Simulation summary

As measured, HgTe (zinc blende, F-43m) has a highest zone-centre phonon of 116 cm⁻¹ (film, 1.5 K, resonant Raman scattering). With PBE, we obtain for mercuric telluride [F-43m] (remark: without LO-TO splitting) a highest Γ-point phonon frequency of 96 1/cm.
Measurements on CaSe (Fm-3m) find a highest zone-centre phonon of 168 cm⁻¹ (single crystal, infrared reflection). With r²SCANh, we obtain for NaCl-type calcium monoselenide (remark: without LO-TO splitting) a highest Γ-point phonon frequency of 181 1/cm.
When Cu2ZnSnSe4 (I-4) is measured, the highest zone-centre phonon is 236 cm⁻¹ (powder, Raman). Calculations on copper zinc tin selenide [I-42m] with r²SCAN0 (remark: without LO-TO splitting) yield a highest Γ-point phonon frequency of 247 1/cm.
Experiment gives LiCl (Fm-3m) a highest zone-centre phonon of 201 cm⁻¹ (film, far-infrared transmission). With optB86b-vdW, we obtain for rock-salt lithium chloride (remark: without LO-TO splitting) a highest Γ-point phonon frequency of 204 1/cm.